Simulation summary

monoclinic PdSrO3 (space group C2/m, #12), +2% biaxial strain in (010), no Poisson relaxation | SOGGA11 | computed min. direct gap: 1.712 eV
Sc2InAlN4 (space group P4mm) | DFT (PBEsol) (remark: doubtful: two programs disagree under PBEsol) | lowest zone-center optical phonon frequency (negative if imaginary): -91.06 cm^-1
monoclinic Ga2InY3La3Ge3 (space group C2, #5) | HISS | mean density of states in a window of roughly ±0.4 eV centred on E_F: 0.546 states/eV per atom
orthorhombic Al3PtNb2 (space group Cmmm, #65), +2% biaxial strain in (001), no Poisson relaxation | WC | mean density of states in a window of roughly ±0.2 eV centred on E_F: 0.405 states/eV per atom
LiCuP2 (space group C2/m) | hybrid DFT (HSE06) | computed E_g: 0.7 eV
KRhS2 (space group R-3m) | DFT (r2SCAN) | mean atomic volume: 20 Å³/atom
orthorhombic MgCs2I3Cl (space group Immm, #71) | PBEsol+D3(BJ) | formation energy per atom: -2.0 eV atom⁻¹
rhombohedral Al3BAs4 (space group R3m, #160) | PBE0 | mean atomic volume: 21 Å³/atom
Au2Br3Cl (space group Pm) | rVV10 | lowest zone-center optical phonon frequency (negative if imaginary): 19.50 cm^-1
rhombohedral PtLa2S (space group R-3m, #166) | hybrid DFT (HSE06) | bulk modulus: 71 GPa
orthorhombic PdHf (space group Cmcm, #63) | DFT (PBEsol) | formation energy per atom: -0.7 eV atom⁻¹ [observed: formation enthalpy = -134.8 kJ/mol (high-temperature mixing calorimetry at 1400 K)]
orthorhombic Ag8La2SrBa (space group Immm, #71) | PET-MAD-S 1.6 (machine-learned potential) (remark: without LO-TO splitting) | highest-frequency Γ mode without LO–TO splitting: 153 cm^-1
cubic IrKRb2O6 (space group Fm-3m, #225) | DFT (LDA) | electron band mass: 0.93 m_0
orthorhombic TiSnHf2O8 (space group Cmm2, #35) | revPBE0 | mean atomic volume: 12 Å³/atom
ZnSe (space group I4/m) | N12 (remark: doubtful: it includes the strain energy of another functional's geometry) | formation energy per atom: -0.5 eV atom⁻¹ [observed: ZnSe (stilleite, F-43m): formation enthalpy = -163 kJ/mol]
monoclinic HgPb2CdSTe3 (space group Pm, #6) | hybrid DFT (HSE06) | mean nearest-neighbour (NN) distance of cadmium for a coordination number of 4: 2.790 Å | mean nearest-neighbour (NN) distance of lead for a coordination number of 4: 3.125 Å
hexagonal Zr2N2Se (space group P6_3/mmc, #194), biaxially strained by -0.5% in the (0001) plane | DFT (r2SCAN) (remark: without LO-TO splitting) | highest-frequency Γ mode without LO–TO splitting: 643 cm^-1
tetragonal VTlCs2Se4 (space group I-42m, #121) | mBEEF | computed min. direct gap: 1.967 eV
rhombohedral GaCuPdBa (space group R3m, #160), biaxially strained by -1.5% in the (0001) plane | hybrid DFT (HSE06) (remark: doubtful) | strain energy per atom: 5.559 meV atom⁻¹
gallium arsenide (GaAs), applied [001]–[110] shear of +4.5% | hybrid DFT (HSE06) | mean nearest-neighbour distance: 2.437 Å | minimum first-shell coordination distance d_min of As: 2.437 Å | distance from As to its farthest first-shell neighbor: 2.487 Å
KSrAs (space group F-43m) | SevenNet-l3i5 (machine-learned potential) | formation energy per atom: -0.7 eV atom⁻¹
WC-type niobium nitride | PET-OMat-S (machine-learned potential) | mean atomic volume: 11 Å³/atom [observed: volume = 10.44 Å³/atom (diffraction)]
CdSnO3 (space group R3c) | r2SCAN+rVV10 | electron band mass: 0.19 m_0
ScPt2Ga (space group P63/mmc) | DFT (r2SCAN) | formation energy per atom: -1.1 eV atom⁻¹
rhombohedral BiK2LiCl6 (space group R3, #146) | HLE16 (remark: doubtful) | electron band mass: 2.16 m_0
tetragonal Ga2Hg2Sr (space group I4/mmm, #139) | DFT (PBEsol) (remark: without LO-TO splitting) | highest-frequency Γ mode without LO–TO splitting: 144 cm^-1
CaSn2S3 (space group I4/mmm) | PET-OMAD-S (machine-learned potential) | formation energy per atom: -1.0 eV atom⁻¹
rhombohedral ZnMn3S2Te2 (space group R3m, #160) | PET-OMat-S (machine-learned potential) (remark: not the ground state) | lowest zone-center optical phonon frequency (negative if imaginary): 16.11 cm^-1
Bi4O7 (space group P-1), +3% biaxial strain in the (100) plane | DFT (r2SCAN) | ε(0): 42
orthorhombic FeVNb (space group Imma, #74), biaxially strained by +1.2% in the (010) plane | DFT (r2SCAN) | a-axis lattice constant: 4.956 Å | lattice constant b: 5.015 Å | unit-cell parameter c: 6.732 Å | theoretical density: 7.927 g/cm3 | mean nearest-neighbour distance: 2.558 Å | minimum first-shell coordination distance d_min of Nb: 2.800 Å
tetragonal Mo3Ru3N4 (space group P4mm, #99) | DFT (r2SCAN) | mean density of states in a window of roughly ±0.2 eV centred on E_F: 0.542 states/eV per atom | spin polarization near E_F: -24.94 % | largest atomic spin magnetic moment: 0.701 μB
TaCu3 (space group Pm-3m) | EAM (force field) | bulk modulus: 178 GPa